InAl₂B₂₈ (P1) | r2SCAN | shear modulus: 177 GPa | Young's modulus: 405 GPa | Poisson ratio: 0.14 | density: 3.17 g/cm³ | hydrostatic bulk modulus: 188 GPa | universal anisotropy index: 0.24
sodium hexafluoroscandate (Na₃ScF₆) (P2₁/c) | r2SCAN | shear modulus: 25.7 GPa | Young's modulus: 65.6 GPa | Poisson ratio: 0.28 | density: 2.94 g/cm³ | hydrostatic bulk modulus: 48.4 GPa | universal anisotropy index: 0.19; vs measured: density 2.87 g/cm³ (β, X-ray density, X-ray diffraction), bulk modulus 46 GPa (single crystal, high-pressure single-crystal X-ray diffraction)
Cu₉Al₂Ge (P4/mmm) | r2SCAN | shear modulus: 57.3 GPa | Young's modulus: 153 GPa | Poisson ratio: 0.33 | density: 7.95 g/cm³ | hydrostatic bulk modulus: 150 GPa | universal anisotropy index: 1.5
Mg₂Ru₂P (P4/mbm) | r2SCAN | shear modulus: 64.4 GPa | Young's modulus: 168 GPa | Poisson ratio: 0.30 | density: 5.98 g/cm³ | hydrostatic bulk modulus: 134 GPa | universal anisotropy index: 1.0
Sc₃InB₄ (Pmmm) | r2SCAN | shear modulus: 113 GPa | Young's modulus: 264 GPa | Poisson ratio: 0.17 | density: 4.72 g/cm³ | hydrostatic bulk modulus: 127 GPa | universal anisotropy index: 1.2
LaZr₂ (Cmcm) | r2SCAN | shear modulus: 24.4 GPa | Young's modulus: 64.1 GPa | Poisson ratio: 0.31 | density: 6.42 g/cm³ | hydrostatic bulk modulus: 55.9 GPa | universal anisotropy index: 1.5
Rb₂AuH₃ (C2/c) | r2SCAN | shear modulus: 5.4 GPa | Young's modulus: 14.1 GPa | Poisson ratio: 0.30 | density: 4.48 g/cm³ | hydrostatic bulk modulus: 10.8 GPa | universal anisotropy index: 1.2
potassium cyanide (KCN) (Pmmn) | r2SCAN | shear modulus: 6.1 GPa | Young's modulus: 16.4 GPa | Poisson ratio: 0.34 | density: 1.60 g/cm³ | hydrostatic bulk modulus: 17.0 GPa | universal anisotropy index: 2.4; vs measured: KCN (cubic, Fm-3m): density 1.52 g/cm³ (298 K), bulk modulus 14.3 GPa (single crystal, 298 K, derived from single-crystal elastic constants)
La₂Ta₂O₇F₂ (C2/m) | r2SCAN | shear modulus: 53.9 GPa | Young's modulus: 142 GPa | Poisson ratio: 0.32 | density: 7.06 g/cm³ | hydrostatic bulk modulus: 120 GPa | universal anisotropy index: 1.9
SrCaNi₄ (F4̄3m) | r2SCAN | shear modulus: 37.3 GPa | Young's modulus: 98.5 GPa | Poisson ratio: 0.32 | density: 6.35 g/cm³ | hydrostatic bulk modulus: 90.7 GPa | universal anisotropy index: 0.13
potassium dinitramide (KN₃O₄) (P2₁/c) | r2SCAN | shear modulus: 8.7 GPa | Young's modulus: 22.6 GPa | Poisson ratio: 0.30 | density: 2.24 g/cm³ | hydrostatic bulk modulus: 18.2 GPa | universal anisotropy index: 1.2; vs measured: density 2.201 g/cm³
CoPSe (Pca21) | r2SCAN | shear modulus: 119 GPa | Young's modulus: 280 GPa | Poisson ratio: 0.17 | density: 6.43 g/cm³ | hydrostatic bulk modulus: 142 GPa | universal anisotropy index: 0.19; vs measured: CoPSe (pyrite type, high-pressure modification, Pa-3): density 6.29 g/cm³ (298 K, X-ray density)
Ca2Au3Sn (Pmm2) | r2SCAN | shear modulus: 22.7 GPa | Young's modulus: 60.9 GPa | Poisson ratio: 0.34 | density: 9.39 g/cm³ | hydrostatic bulk modulus: 54.9 GPa | universal anisotropy index: 0.99
TaNb₄Si₃ (I4/mcm) | r2SCAN | shear modulus: 115 GPa | Young's modulus: 292 GPa | Poisson ratio: 0.26 | density: 8.27 g/cm³ | hydrostatic bulk modulus: 204 GPa | universal anisotropy index: 0.19
ScCu₅Zn₂ (P4/mmm) | r2SCAN | shear modulus: 42.9 GPa | Young's modulus: 115 GPa | Poisson ratio: 0.34 | density: 7.72 g/cm³ | hydrostatic bulk modulus: 122 GPa | universal anisotropy index: 3.3
CsTh₂(PO₄)₃ (C2/c) | r2SCAN | shear modulus: 46.9 GPa | Young's modulus: 121 GPa | Poisson ratio: 0.29 | density: 5.84 g/cm³ | hydrostatic bulk modulus: 96.6 GPa | universal anisotropy index: 0.57; vs measured: CsTh2(PO4)3 (monoclinic, Cc): density 6.014 g/cm³ (X-ray diffraction)
ErAgSn (P63mc) | r2SCAN | shear modulus: 45.9 GPa | Young's modulus: 116 GPa | Poisson ratio: 0.26 | density: 9.40 g/cm³ | hydrostatic bulk modulus: 79.4 GPa | universal anisotropy index: 0.19
MnIrPtAl (I4̄m2) | r2SCAN | shear modulus: 95.2 GPa | Young's modulus: 249 GPa | Poisson ratio: 0.31 | density: 13.8 g/cm³ | hydrostatic bulk modulus: 216 GPa | universal anisotropy index: 0.70
La₂PdAg (P2₁/m) | r2SCAN | shear modulus: 11.8 GPa | Young's modulus: 33.1 GPa | Poisson ratio: 0.41 | density: 7.52 g/cm³ | hydrostatic bulk modulus: 58.7 GPa | universal anisotropy index: 0.41
Ca₂MgIn₂ (C2/m) | r2SCAN | shear modulus: 18.1 GPa | Young's modulus: 46.5 GPa | Poisson ratio: 0.28 | density: 3.81 g/cm³ | hydrostatic bulk modulus: 34.8 GPa | universal anisotropy index: 1.6
Nb₃AuC (Cmcm) | r2SCAN | shear modulus: 63.1 GPa | Young's modulus: 172 GPa | Poisson ratio: 0.36 | density: 10.4 g/cm³ | hydrostatic bulk modulus: 208 GPa | universal anisotropy index: 0.77
BaRhBiSb (Cmcm) | r2SCAN+rVV10 | shear modulus: 28.9 GPa | Young's modulus: 75.6 GPa | Poisson ratio: 0.31 | density: 8.41 g/cm³ | hydrostatic bulk modulus: 65.3 GPa | universal anisotropy index: 0.15
ScNi₂B (P6₂22) | r2SCAN | shear modulus: 63.2 GPa | Young's modulus: 168 GPa | Poisson ratio: 0.33 | density: 5.97 g/cm³ | hydrostatic bulk modulus: 168 GPa | universal anisotropy index: 0.15
BaAu2SnSe3S (P1) | r2SCAN+rVV10 | shear modulus: 11.0 GPa | Young's modulus: 29.7 GPa | Poisson ratio: 0.35 | density: 6.79 g/cm³ | hydrostatic bulk modulus: 31.3 GPa | universal anisotropy index: 1.5